Compound; Space group; Case; Method; Remark; Result; lab value
B3 beryllium selenide; -; under an applied pressure of 20 GPa; PBEsol; without LO-TO splitting; highest-frequency Γ mode without LO–TO splitting 645 cm^-1; BeSe (F-43m): highest zone-centre phonon = 501 cm⁻¹ (film, Raman scattering)
hafnium zirconium tantalum germanide (HfZrTa2Ge2); I4mm, no. 107; +1% strain along [110], no Poisson relaxation; r2SCAN; -; lowest Γ-point phonon frequency excluding acoustic modes (imaginary reported as negative) 98.38 cm^-1; -
TiAg3 intermetallic; P63/mmc, no. 194; -; PBEsol; -; "D(E) averaged from about 0.2 eV below to about 0.2 eV above EF 1.058 states/eV per atom; spin polarisation near the Fermi level 22.37 %; largest single-site spin moment (m_max) 0.666 Bohr magnetons"; -
fluorite-type PtGa2; Fm-3m, no. 225; +2% strain along [001], no Poisson relaxation; r2SCAN; -; "D(E) averaged from about 0.2 eV below to about 0.2 eV above EF 0.362 states/eV per atom; Fermi velocity averaged over the Fermi surface 11.08 10⁵ m/s; polarization-averaged intraband plasma energy 8.387 eV; ωp (basal plane) 8.283 eV; c-axis Drude plasma frequency 8.592 eV; direction-averaged ρλ 8.205 10⁻¹⁶ Ω m²"; -